Calculated properties

Calculations on chalcopyrite CuInSe2 (space group I-42d) (+2.4% biaxial strain in the (110) plane) with PET-OMat-S (machine-learned potential) yield a frequency of the lowest Γ-point optical mode (negative values denote imaginary frequencies) of 55.39 cm-1.

Calculations on TiK2H6 (space group P-62m, No. 189) (at the lattice parameters of K2HfH6) with r²SCAN (remark: doubtful: two programs disagree under PBEsol; without LO-TO splitting) yield a highest phonon wavenumber at q = 0 (without LO–TO splitting) of 1398 cm-1.

Calculations on ZnCa4Se5 (space group I-4m2, No. 119) with PBEsol+U yield an electron effective mass m* of 0.28 m_0.

Calculations on Ru5V2W (space group Fmm2, No. 42) with PET-OMAD-S (machine-learned potential) yield a V/N of 13.6 A^3/atom.

With PBEsol, we obtain for TiZrSi2 (space group P2_1/m, No. 11) a bulk modulus B of 152 GPa.

Calculations on B20 NiSi (space group P213) (-1.2% uniaxial strain along [001]) with r²SCAN yield a calculated energy band gap of 0.00 eV. As measured, unstrained NiSi (Pnma) has a band gap of 0 eV (metallic, no gap).

Calculations on CoRuLaAs2 (space group I-4m2, No. 119) with MACE-MPA-0 (machine-learned potential) (remark: without LO-TO splitting) yield a highest phonon wavenumber at q = 0 (without LO–TO splitting) of 269 cm-1.

Calculations on CuLaO3 (space group R-3c, No. 167) with r²SCAN yield a N(E) within ~0.2 eV of EF of 0.246 states/eV per atom.

Calculations on Zn2Pd4TiTa (space group Cmmm, No. 65) with PET-OMat-S (machine-learned potential) yield an aggregate shear-wave velocity VS of 2.365 km/s and an elastic-constant Debye temperature TD of 319.9 K.

With r²SCAN+SOC, we obtain for SrAgSn (space group P63/mmc) (remark: doubtful: it relaxed to a cell whose proportions differ from the given one's by over 8%) a N(E) within ~0.2 eV of EF of 0.841 states/eV per atom.

Calculations on B2PSb (space group P-4m2, No. 115) (at the lattice parameters of B2PAs) with AM05 yield a calculated minimum direct band gap of 0.656 eV.

With r²SCAN, we obtain for ScSbO4 (space group Cmmm, No. 65) ((010)-plane biaxial strain: -2%) a length of lattice vector a of 6.479 Å, a cell parameter along the b axis of 6.940 Å, a lattice parameter c of 3.075 Å, a mass per unit volume of 5.541 g/cm³, an average nearest-neighbor distance of 1.968 Å and a d_min(O–first shell) of 1.916 Å.

Calculations on Sn2Be2P3Sb (space group C2, No. 5) with PBEsol yield a calculated minimum direct band gap of 0.415 eV.

With PBEsol, we obtain for Al3CuRuPt (space group Pmm2, No. 25) a N(E) within ~0.2 eV of EF of 0.581 states/eV per atom, an arithmetic mean of the Voigt and Reuss shear moduli of 39.62 GPa, a VRH-averaged elastic modulus E of 108.8 GPa, an orientationally averaged unscreened plasma frequency of 4.192 eV, a ρ × λ (directional average) of 13.54 10⁻¹⁶ Ω m² and a ν_VRH of 0.373.

With OFR2, we obtain for calcium indate (space group Cmcm, No. 63) (at the lattice parameters of CaSc2O4) a calculated energy band gap of 2.18 eV. When unstrained CaIn2O4 (Pnma) is measured, the band gap is 3.2 eV (powder, approximate, RuO2-loaded photocatalyst).

Calculations on ScCu2O4 (space group I41/a) with MACE-MPA-0 (machine-learned potential) yield an elastic stiffness constant C44 of 52.72 GPa, a ν_VRH of 0.336, an isotropic aggregate VP of 6.758 km/s, an aggregate shear-wave velocity VS of 3.361 km/s and an elastic-constant Debye temperature TD of 518.1 K.

Calculations on OsPdBi (space group F-43m) with optB88-vdW yield a N(E) within ~0.2 eV of EF of 0.729 states/eV per atom, a ⟨vF⟩ of 4.816 10⁵ m/s, an arithmetic mean of the Voigt and Reuss shear moduli of 13.11 GPa, a VRH-averaged elastic modulus E of 37.98 GPa, an elastic stiffness constant C11 of 130.4 GPa and an elastic stiffness constant C12 of 117.8 GPa.

Calculations on AgAl2BaGe (space group I4mm, No. 107) with r²SCAN yield a heat of formation of -0.40 eV/atom.

Calculations on W3Ta2Hf (space group P-3m1, No. 164) with rev-vdW-DF2 yield a N(E) within ~0.2 eV of EF of 0.992 states/eV per atom.

Calculations on Cd2ZnSe3 (space group Cc, No. 9) with HSE06 yield a calculated energy band gap of 1.75 eV. Experimentally, Cd2ZnSe3 (alloy, P63mc) has a band gap of 1.99 eV (295 K, photoluminescence).

With BLYP, we obtain for rock-salt NbC (space group Fm-3m) (+5.4% shear strain between [110] and [001]) a calculated energy band gap of 0.00 eV. In experiments on unstrained NbC (Fm-3m), the band gap is 0 eV (a metal, no gap).

With LDA, we obtain for SrBa4O5 (space group I4/m, No. 87) a calculated energy band gap of 2.02 eV.

Calculations on CuPtNb (space group P-6m2, No. 187) with PBEsol yield a bulk modulus B of 232 GPa.

With GLLB-SC, we obtain for zinc-blende magnesium telluride (-1.2% [110] uniaxial strain) a calculated minimum direct band gap of 4.420 eV. In the lab, unstrained MgTe (F-43m) shows a band gap of 3.6 eV.

Calculations on InCuPdHf (space group F-43m, No. 216) ((110)-plane biaxial strain: +3%) with HSE03 yield a calculated energy band gap of 0.00 eV.

Calculations on Ga2YSi2 (space group P-3m1, No. 164) with PET-OMat-S (machine-learned potential) yield an arithmetic mean of the Voigt and Reuss shear moduli of 39.87 GPa, a VRH-averaged elastic modulus E of 98.35 GPa, an elastic stiffness constant C11 of 115.8 GPa, an elastic stiffness constant C12 of 44.21 GPa, an elastic stiffness constant C13 of 39.85 GPa and an elastic stiffness constant C33 of 82.49 GPa.

With r²SCAN, we obtain for AgInLa4S8 (space group F-43m, No. 216) a heat of formation of -1.85 eV/atom.

With PBEsol, we obtain for Sr2AgGa (space group Fm-3m) a V/N of 28.2 A^3/atom.

With HSE06, we obtain for Zn3Zr2Hf (space group P4/mmm, No. 123) a calculated energy band gap of 0.00 eV.

With r²SCAN, we obtain for AlInSbBi (space group Pmm2, No. 25) a frequency of the lowest Γ-point optical mode (negative values denote imaginary frequencies) of 42.47 cm-1.

Calculations on PdTe (space group Cmcm) with LDA+SOC yield a N(E) within ~0.2 eV of EF of 0.442 states/eV per atom and a ⟨vF⟩ of 5.235 10⁵ m/s.

With r²SCAN+SOC, we obtain for In2BaTe3Se (space group C2, No. 5) a heat of formation of -1.02 eV/atom.